PBEsol+D3 run on indium metal (No. 139), uniaxial strain ∥ [001]: +3% finished: N(E) within ~0.2 eV of E_F = 0.404 states/eV per atom, ⟨v_F⟩ = 16.24 10⁵ m/s
r²SCAN run on Mg4 Nb2 O9 (No. 150), P321 atomic arrangement with 50% mixed pairs finished: E_f = -2.92 eV per atom [measured: Mg4 Nb2 O9 (P-3c1): formation enthalpy -4424 kJ/mol (powder, DSC heat of reaction of MgO with Nb2O5)]
PET-MAD-S 1.6 (machine-learned potential) run on Al5 As4 Ga3 Sb4 (No. 8) finished: cell volume per atom = 26.4 Å3/atom
HSE run on C3 Mn4 O1 (No. 166) finished: theoretical bandgap energy = 0.00 eV
GGA-PBEsol run on Al2 N8 Sc3 Y3 (No. 160), uniaxial strain ∥ [11̄00]: +0.75% finished: cell volume per atom = 11.7 Å3/atom
GGA-PBEsol run on Ga2Sn4BiAs (C2) finished: cell volume per atom = 31.1 Å3/atom
r²SCAN run on NaClF (I4/mmm), -1.6% biaxial strain in the (110) plane finished: theoretical smallest direct gap = 2.583 eV
PET-MAD-S 1.6 (machine-learned potential) run on As3 P2 Sb1 Sc3 Ti3 (No. 8) finished: E_f = -1.23 eV per atom